Calculated properties

r²SCAN gives zinc-blende CdSe in F-43m a volume per atom of 28.9 Å3/atom. As measured, CdSe (P63mc) has a volume of 28.05 Å³/atom (diffraction).

r²SCAN+rVV10 predicts that Ba2Sb2P5Br in P21/m has a volume per atom of 29.2 Å3/atom.

r²SCAN gives ordered NaZnAs0.5P0.5 in P4mm a volume per atom of 19.4 Å3/atom.

r²SCAN gives P5S in Pm a volume per atom of 23.1 Å3/atom.

r²SCAN predicts that LiTi2NbIn2 in P4/mmm has a volume per atom of 18.5 Å3/atom.

r²SCAN predicts that Rb2TiP2 in Ibam has a volume per atom of 32.0 Å3/atom.

r²SCAN+rVV10 predicts that Y2MgSe4 in P2/m has a volume per atom of 25.7 Å3/atom.

r²SCAN predicts that RbNaTiO3 in C2/c has a volume per atom of 14.9 Å3/atom.

PBEsol predicts that CaZrO3 in R3c has a volume per atom of 13.1 Å3/atom. In the lab, CaZrO3 (Pm-3m) shows a volume of 12.99 Å³/atom (diffraction).

r²SCAN+rVV10 gives Cs3LiAuI5 in P1 a volume per atom of 41.4 Å3/atom.

r²SCAN gives elpasolite Cs2NaLuBr6 a volume per atom of 35.6 Å3/atom.

r²SCAN+rVV10 gives LiSi5S in P-3m1 a volume per atom of 19.3 Å3/atom.